DFT results

Task: estimate the GGA-PBEsol result for Cd4MgBeSe5Te in Cm.
Answer: lowest optical phonon at the zone centre (negative if imaginary) 31.81 cm⁻¹

Task: estimate the LDA+U result for Rb2CaCl4 in I4/mmm.
Answer: hole mass (harmonic mean over directions) 2.475 m_e

Q: What does r²SCAN give for Ni2Cd3 in P-3m1?
A: The density of states within about 0.2 eV of the Fermi level is 0.559 states/eV per atom.

Q: What does PET-MAD-S 1.6 (machine-learned potential) give for CGSe in P3m1?
A: The volume is 22.1 Å³/atom.
In the lab, CuGaSe2 (I-42d) shows a volume of 21.76 Å³/atom (293 K, diffraction).

Task: estimate the GGA-PBEsol result for AuAlS2 in I4/mcm.
Answer: density of states within about 0.2 eV of the Fermi level 0.184 states/eV per atom

Task: estimate the MACE-MPA-0 (machine-learned potential) result for V4CN3 in P2/m (remark: without LO-TO splitting).
Answer: top optical phonon 563 cm-1

Q: What does r2SCAN+D3(BJ) give for BaSrHf3O8 in Cm (remark: doubtful)?
A: The mean electron mass is 0.78 m_e.

Task: estimate the HSE result for InGa3P2As2 in Amm2.
Answer: calculated band gap 1.30 eV